Computed values

Q: What does PBEsol give for Zn3MoN4 (space group Pmn21) (-2% biaxial strain in the (001) plane)?
A: The mean atomic volume is 11.7 Å3/atom.
Experimentally, unstrained Zn3MoN4 (Pmn21) has a volume of 12.33 Å³/atom (295 K, diffraction).

Task: estimate the r²SCAN result for O9 Pb3 Ti1 Zr2 (space group No. 156).
Answer: mean atomic volume 13.9 Å3/atom

Q: What does PBEsol+D3(BJ) give for Ag1 Cs1 F6 Se1 (space group No. 149)?
A: The mean atomic volume is 20.2 Å3/atom.

Q: What does HISS give for H4ZnO2Br2 (space group C2/m)?
A: The mean atomic volume is 15.6 Å3/atom.
Measurements on H4ZnO2Br2 (Immm) find a volume of 15.95 Å³/atom (diffraction).

Task: estimate the Stillinger-Weber (force field) result for ordered CdS₀.₇₅Se₀.₂₅ (space group No. 25).
Answer: mean atomic volume 25.5 Å3/atom

Q: What does mBEEF give for Pt1 Si1 Ti1 (space group No. 62)?
A: The mean atomic volume is 14.5 Å3/atom.

Task: estimate the r²SCAN result for Ir1 O6 Pb1 Ru1 (space group No. 149) (pressurized to 8 GPa).
Answer: mean atomic volume 12.4 Å3/atom

Task: estimate the r²SCAN-L result for SrLaAuIn (space group F-43m).
Answer: mean atomic volume 29.8 Å3/atom

Task: estimate the MACE-MPA-0 (machine-learned potential) result for Ag1 Ni3 (space group No. 25).
Answer: mean atomic volume 12.7 Å3/atom

Task: estimate the optB86b-vdW result for HfMoTi2N4 (space group Pmm2).
Answer: mean atomic volume 10.1 Å3/atom

Task: estimate the PET-OMAD-S (machine-learned potential) result for Cu2 Mg1 S2 Se2 Si1 (space group No. 42).
Answer: mean atomic volume 19.8 Å3/atom

Q: What does PBEsol give for barium hexafluoropalladate(IV) (space group No. 225)?
A: The mean atomic volume is 21.8 Å3/atom.